DFT results

hexagonal Ga2SeS (P6_3mc) (-1.5% biaxial strain in the (0001) plane) was studied in PBE+D3(BJ), where its unit cell dimension a equals 3.625 Å and its c lattice constant equals 15.87 Å.
Within PBE+D3(BJ), a neutral Sb-on-Te antisite (6-fold site) in Sb2Te3 (R-3m) (35-atom cell) is found to have a calculated E_LUMO − E_HOMO of 0.000 eV.
L12 AlCu3 was studied in GGA-PBE, where its mass per unit volume equals 7.187 g/cm³, its average nearest-neighbor distance equals 2.610 Å, its unit cell dimension a equals 3.691 Å, its mean separation ⟨d⟩ between copper and its 12 closest neighbors equals 2.610 Å and its mean separation ⟨d⟩ between aluminum and its 12 closest neighbors equals 2.610 Å.
Within r²SCAN, a neutral antimony-site vacancy (next to 6 Se) in a sheet of Sb2Se2Te (in-plane strain εxx = εyy = -1.5%, 35 atoms per cell, elemental reference states) (remark: doubtful: it includes the strain energy of another functional's geometry) is found to have a formation enthalpy of 1.60 eV.
Within GGA-PBE, the (111) face of cubic dipotassium hexabromoplatinate (5.8 Å thick film) is found to have an IP of 6.27 eV.
Co3Ni2Si10 (C2/m) was studied in r²SCAN, where its electronic DOS in a window of about ±0.4 eV centered on the Fermi energy equals 0.192 states/eV per atom.
Within PET-MAD-S 1.6+D3(BJ) (machine-learned potential), an atomically thin sheet of trigonal SiSSe (P3m1) (number of layers: 3) is found to have a cleaving energy of 0.40 J/m2.
Within PBE+D3(BJ), an atomically thin sheet of rhombohedral MnBi2Se2Te2 (R3m) (number of layers: 2) (remark: doubtful) is found to have a CBM depth below vacuum of 4.97 eV.
A sheet of VSnSe4 was studied in GGA-PBE, where its work function Φ equals 5.36 eV.
trigonal IrTe2 (iridium ditelluride) (P-3m1) was studied in LDA+SOC, where its electronic DOS in a window of about ±0.2 eV centered on the Fermi energy equals 0.580 states/eV per atom and its mean Fermi speed equals 4.920 10⁵ m/s.
rutile SnO2 (P42/mnm) was studied in PW91, where its V/N equals 13.0 Å^3/atom. Experimentally, SnO2 (P42/mnm) has a volume of 11.91 Å³/atom (diffraction).
Within PBE+D3(BJ), an atomically thin sheet of monoclinic Hf2SSeTe2 (Pm) (1-layer slab) is found to have an E_form of -1.04 eV atom⁻¹.
Gallium replacing cobalt in cobalt(II) aluminate spinel (substitution level 1/8) was studied in r²SCAN, where its unit cell dimension a equals 8.092 Å, its avg. dopant–NN distance (4 neighbors) equals 1.866 Å and its relative change in volume per atom equals 0.042 %.
α-Bi2O3 (P21/c) was studied in DFT-LDA, where its calculated electronic band gap equals 2.21 eV. Experimentally, it has a band gap of 2.8 eV (approximate).
Within GGA-PBEsol, a neutral aluminum-site vacancy (site 4 of 4) in monoclinic CuAl7 (C2/m) (24 atoms/cell) is found to have an electronic DOS in a window of about ±0.4 eV centered on the Fermi energy of 0.405 states/eV per atom.
Within GGA-PBEsol, Hf substituting for Ge in Ge3N4 (I-43d) (1 in 12) is found to have a unit cell dimension a of 6.897 Å, an avg. dopant–NN distance (4 neighbors) of 2.026 Å and a relative change in volume per atom of 2.623 %.
Nitrogen replacing carbon (next to 3 Hf, 1 Nb and 2 Ti) in triclinic TiHf2NbC4 (P-1) (substitution level 1/16) was studied in r²SCAN, where its electronic DOS in a window of about ±0.4 eV centered on the Fermi energy equals 0.228 states/eV per atom.
Indium replacing magnesium in antifluorite dimagnesium germanide (Fm-3m) (substitution level 1/16) was studied in PBE+D3(BJ), where its calculated E_LUMO − E_HOMO equals 0.000 eV.
The (100) face of orthorhombic NbIrSi (Pnma) (6.4 Å thick film) was studied in PW91, where its work function Φ equals 4.63 eV.
Within GGA-PBEsol, tetragonal TlBiF4 (P-42_1m) is found to have an average electron effective mass of 0.85 m0.
cubic Li8Se3S (Pm-3m) was studied in GGA-PBE, where its bulk modulus equals 35 GPa.
The (010) face of monoclinic InGaAlN3 (Cm) (4.9 Å thick film) was studied in DFT-LDA, where its calculated electronic band gap equals 0.77 eV.
Within GGA-PBEsol, aluminum replacing silicon (site 1 of 2) in monoclinic SnSi3O8 (C2) (substitution level 1/6) is found to have a unit cell dimension a of 7.428 Å, a lattice constant b of 7.529 Å, a c lattice constant of 7.462 Å, an avg. dopant–NN distance (4 neighbors) of 1.732 Å and a relative change in volume per atom of 11.31 %.
Within GGA-PBEsol, In2H2ClF3 (Fmmm) (remark: doubtful: the cell and its end members may not have kept one structure) is found to have a formation energy referenced to the P4/mmm phases of InHF2 and InHCl2 of 23.57 meV/atom.